Computed values

Formula  Space group  Method  Average volume per atom [Å^3/atom]  lab value
LaAu  Cmcm  DFT (PBEsol)  26.6  -
Sr4PtAl6O12  I-43m  DFT (r2SCAN)  17.5  -
ThSb  Fm-3m  DFT (PBE)  32.3  volume = 31.52 Å³/atom (diffraction)
MgCuAs  Pnma  DFT (r2SCAN)  16.2  MgCuAs (P4/nmm): volume = 16.31 Å³/atom (diffraction)
sodium hexafluorohafnate  P-1  DFT (r2SCAN)  13.2  -
VOF3  Cc  r2SCAN+rVV10  11.9  VOF3 (P21/c): volume = 13.02 Å³/atom (183 K, diffraction)
BaPtZn  P63/mmc  r2SCAN+rVV10  25.5  -
AgHg  Pmma  DFT (r2SCAN)  19.6  -
Ti$_{2}$Mo$_{5}$S$_{13}$  R3  DFT (LDA)  16.5  -
Ba$_{2}$CeNiO$_{6}$  Fm-3m  r2SCAN+U  13.9  -
Th$_{3}$Ni$_{4}$I  P-6m2  r2SCAN+rVV10  22.6  -
La2MgGa2O7  P-421m  DFT (r2SCAN)  14.4  -
Pr3ZnPO4  R-3m  DFT (r2SCAN)  17.0  -
LiBa$_{2}$LuSi$_{2}$  P-4m2  r2SCAN+rVV10  28.7  -
KAs$_{4}$O$_{6}$F  C2/m  HSE06+D3  16.1  -
AuGaO$_{2}$  P6$_{3}$/mmc  r2SCAN+rVV10  11.9  -
ZrAsP  P4/nmm  DFT (r2SCAN)  17.9  -
AgCuO2  C2/m  r2SCAN+rVV10  11.6  AgCuO2 (R-3m): volume = 12.39 Å³/atom (diffraction)
γ-germanium nitride  Fd-3m  r2SCAN+rVV10  9.8  -
scandium phosphide  F-43m  r2SCAN+rVV10  25.8  ScP (Fm-3m): volume = 18.74 Å³/atom (diffraction)
ScUO$_{4}$  P4/mmm  DFT (r2SCAN)  11.7  -
YPtAs  P63/mmc  DFT (r2SCAN)  20.2  -
Zr$_{2}$VAs$_{2}$  P4/nmm  DFT (PBEsol)  17.4  -
GeAsSe  Pnna  r2SCAN+D4  25.9  volume = 24.94 Å³/atom (diffraction)